- Cd4SeSPo2 (Ama2): r2SCAN volume 32 Å³/atom
- In3CuSc2 (P3m1, no. 156): N12 formation energy -0.3 eV/atom
- TiSn2NbSe8 (P3m1), -1% biaxial strain in the (0001) plane: rVV10 density of states within about 0.4 eV of the Fermi level 0.377 states/eV per atom, energy relative to the unstrained cell 1.827 meV/atom, mean in-plane stress, positive in tension -1.226 GPa
- PtGeO (Pca21, no. 29): r2SCAN formation energy -0.9 eV/atom
- NbMg2N3 (C2/c, no. 15): revM06 theoretical smallest direct gap 4.926 eV
- silicon-III: r2SCAN volume 18 Å³/atom; vs lab value: volume 18.26 Å³/atom (diffraction)
- B2 lead sulfide, 1.5 GPa: HSE06 volume 23 Å³/atom; vs lab value: PbS (Fm-3m) at ambient pressure: volume 25.86 Å³/atom (120 K, diffraction)
- CoWSi (F-43m, no. 216): LDA volume 14 Å³/atom
- gamma-tellurium dioxide (P212121, no. 19), under uniaxial strain of -2% in the [001] direction: SG4 volume 15 Å³/atom; vs lab value: unstrained TeO2 (P212121): volume 15.23 Å³/atom (diffraction)
- ZnRuMnMo (F-43m, no. 216): TM density of states within about 0.2 eV of the Fermi level 0.748 states/eV per atom, mean Fermi velocity 2.234 10⁵ m/s, spin polarisation near the Fermi level -83.19 %, largest spin moment on one atom 1.211 μB
- BeCd3Te4 (I-42m), +2.25% shear strain between [100] and [001]: PET-MAD-S 1.6 (machine-learned potential) energy relative to the unstrained cell 1.094 meV/atom, shear stress 0.516 GPa
- Rh8RuOs (P2/m, no. 10), -1% (100) biaxial strain: LDA (remark: doubtful: the average over energy may be far from the value at the Fermi level itself, and can even change the other way) density of states within about 0.2 eV of the Fermi level 1.149 states/eV per atom